First-principles data

[TPSS] low cristobalite (O2Si), uniaxial [001] strain of +1%: calculated Eg^dir = 6.029 eV; vs lab value: unstrained O2Si (P42/mnm): optical gap = 8.75 eV (single crystal, 290 K, optical absorption threshold)
[vdW-DF3-opt2] ordered AlP0.75Sb0.25 (space group Amm2): cell volume per atom = 23 Å3/atom
[DFT (PBEsol)] Se6TeZn7 (space group R3m): hole effective mass (harmonic mean over directions) = 0.265 m_0, Voigt–Reuss–Hill shear modulus = 27.97 GPa, Young's modulus E in the Hill approximation = 72.98 GPa, elastic stiffness constant C11 = 106.2 GPa, elastic stiffness constant C12 = 43.12 GPa
[HSE06 hybrid DFT] calcium ferrite-type In2O4Sr, +1.6% isotropic strain within the (001) plane: calculated Eg = 3.3 eV; vs lab value: unstrained In2O4Sr (tunnel structure, Pnma): band gap = 3.6 eV
[DFT (PBEsol)] C6Nb5Zr (space group P4/mmm): lowest optical phonon frequency at Γ (imaginary shown as negative) = 111.1 cm⁻¹, phonon contribution to the basal-plane electrical resistivity at room temperature = 23.56 μΩ·cm, phonon resistivity ρph parallel to c at room temperature = 20.29 μΩ·cm, e-ph coupling constant = 0.784, electron MFP at room temperature = 3.981 nm
[PET-OMat-S (machine-learned potential)] In2Ir2Sr (space group I4/mmm): cell volume per atom = 23 Å3/atom
[Stillinger-Weber (force field)] beta-HgS (space group F-43m), -1% uniaxial strain along [001]: cell volume per atom = 25 Å3/atom; vs lab value: unstrained HgS (F-43m): volume = 25.05 Å³/atom (diffraction)
[DFT-LDA] Al3As3B5P5 (space group P3m1): density of states within about 0.4 eV of the Fermi energy = 0.080 states/eV per atom
[DFT (PBEsol)] CuMgScSn (space group F-43m): lowest optical phonon frequency at Γ (imaginary shown as negative) = 82.71 cm⁻¹, e-ph coupling constant = 0.344, electron MFP at room temperature = 7.793 nm
[r2SCAN meta-GGA] C5CrSi3Ti (space group P3m1): total magnetic moment per atom = 0.2 μB per atom
[PET-OMAD-S+D3(BJ) (machine-learned potential)] Cl3F (space group Cmc2_1), pressure: 6 GPa: cell volume per atom = 17 Å3/atom
[DFT (PBEsol)] BaPtTe (space group I41md): lowest optical phonon frequency at Γ (imaginary shown as negative) = 36.38 cm⁻¹